PBEsol run on HfZrS3Te, neutral Te_S defect (site 2 of 3) in a sheet, supercell of 36 atoms (remark: doubtful) finished: vacuum work function = 5.02 eV
PBE+D3(BJ) run on MoReS4 (space group Pm), sheet, 1 layer finished: electronic density of states near the Fermi level (within about 0.2 eV) = 0.505 states/eV per atom
PBE+D3(BJ) run on trigonal ZrAsBr (space group P3m1, trigonal) finished: formation enthalpy = -1.02 eV atom⁻¹
vdW-DF2 run on TiSi2-type TiGe2, (010) face, 4.3 Å thick film (remark: doubtful: it includes the strain energy of another functional's geometry) finished: E_surf = 0.77 J/m2
HSE06@PBE run on fluorite CdF2 (space group Fm-3m, cubic) finished: calculated bandgap = 4.92 eV; vs expt.: band gap 8.0 eV (approximate)
PBEsol run on tetragonal CrTiN2 (space group P4/mmm, tetragonal), (110) face, 6.2 Å thick film finished: E_surf = 1.40 J/m2
PBE run on Li2Se (space group Immm), neutral Se vacancy, under +0.5% of biaxial strain in the (110) plane, 24-atom cell, Li-rich finished: defect formation enthalpy ΔHf = 0.69 eV
PBE run on orthorhombic MgCdSe2 (space group Pmn21, orthorhombic), (110) face, 7.6 Å thick film finished: calculated minimum direct band gap = 1.209 eV
PBE+D3(BJ) run on GaGeTe (space group R-3m) finished: a = 4.070 Å, unit-cell edge length c = 34.60 Å, crystal density = 5.418 g/cm3, mean nearest-neighbor separation = 2.521 Å, mean interlayer d-spacing = 11.53 Å; vs expt.: a = 4.048, c = 34.734 Å (alpha, trigonal layered, 300 K, powder XRD), density 5.46 g/cm³ (rhombohedral, calculated from lattice parameters, X-ray)
MACE-MPA-0 (machine-learned potential) run on Pb2Si2GeC3 (space group Fmm2) finished: formation enthalpy = 0.60 eV atom⁻¹
PET-OMat-S+D3(BJ) (machine-learned potential) run on orthorhombic Cd3ZnSe2S2 (space group Pmm2, orthorhombic) finished: incompressibility = 57 GPa
vdW-DF-C09 run on fcc Rh finished: calculated bandgap = 0.00 eV; vs expt.: band gap 0 eV (a metal, no gap)